{"formula": "NaInHfF6", "sg": "P312", "case": "+2% biaxial strain in the (10-10) plane", "xc": "HSE06", "remark": "doubtful", "average electron effective mass [mₑ]": 0.98}
{"formula": "MnRh5Ag2", "sg": "I4/mmm", "xc": "PBEsol", "remark": "not the ground state", "density ρ [g/cm^3]": 11.60, "avg. NN distance rNN [Å]": 2.623, "a-axis length [Å]": 3.813, "lattice constant c [Å]": 15.47, "average Ag-site bond length (12 nearest neighbors) [Å]": 2.790}
{"formula": "Sc3Ti5N8", "sg": "R-3m", "xc": "AM05", "electronic density of states near the Fermi level (within about 0.4 eV) [states/eV per atom]": 0.354}
{"formula": "Ru2B3", "sg": "P63/mmc", "case": "at 10 GPa", "xc": "LDA", "electronic density of states near the Fermi level (within about 0.2 eV) [states/eV per atom]": 0.196}
{"formula": "epsilon-Ti2N", "sg": "P42/mnm", "experiment": "volume 12.37 Å³/atom (diffraction)", "xc": "HSE06", "mean atomic volume [Å³/atom]": 12.1}
{"formula": "LaPt2Ni", "sg": "P4/mmm", "xc": "PBEsol", "ΘD (elastic) [K]": 261.8}
{"formula": "C10H8N2S2", "sg": "P21/c", "case": "at 4 GPa", "xc": "rVV10", "remark": "doubtful", "average electron effective mass [mₑ]": 1.00}
{"formula": "Pt2Pd3Si4", "sg": "P3m1", "xc": "PBEsol", "formation enthalpy [eV per atom]": -0.42}
{"formula": "Ag7Pb", "sg": "Fm-3m", "xc": "N12-SX", "remark": "doubtful: the k-mesh, or the interpolation on it, may be too coarse", "electronic density of states near the Fermi level (within about 0.2 eV) [states/eV per atom]": 0.325}
{"formula": "Y2Cr2CSi2", "sg": "C2/m", "xc": "PBEsol+DMFT", "largest paramagnetic-state d-shell local moment at long times [μ_B]": 0.269, "maximum equal-time d-shell moment [μ_B]": 1.986, "quasiparticle mass enhancement 1/Z": 1.259}
{"formula": "Pd9NiAg2", "sg": "P4/mmm", "case": "-1% biaxial strain in the (001) plane", "xc": "EAM (force field)", "mean atomic volume [Å³/atom]": 14.7}
{"formula": "LaTaN2O", "sg": "P4mm", "xc": "LDA", "frequency of the lowest Γ-point optical mode (negative values denote imaginary frequencies) [cm^-1]": 95.08}
{"formula": "TiNi2", "sg": "Immm", "xc": "AM05", "remark": "doubtful: it relaxed to a cell whose proportions differ from the given one's by over 8%", "mean atomic volume [Å³/atom]": 11.9}
{"formula": "LaCuGa", "sg": "P63/mmc", "xc": "HSE06", "theoretical bandgap energy [eV]": 0.00}
{"formula": "Mg3CoO6", "sg": "R-3", "xc": "PBEsol", "spin polarisation in the vicinity of the Fermi level [%]": -74.18, "largest on-site spin moment [μ_B]": 1.403}
{"formula": "OCl2", "sg": "I41/amd", "case": "at 0.5 GPa", "xc": "PET-OMAD-S+D3(BJ) (machine-learned potential)", "mean atomic volume [Å³/atom]": 18.5}